PuRh3 (Pm-3m) was studied in PET-OMat-S (machine-learned potential), where its volume per atom equals 16.4 A^3/atom. In the lab, it shows a volume of 16.51 Å³/atom (diffraction).

Within r2SCAN meta-GGA, wurtz-kesterite Ag2ZnSiS4 (-1.5% uniaxial strain along [010]) is found to have a volume per atom of 20.7 A^3/atom.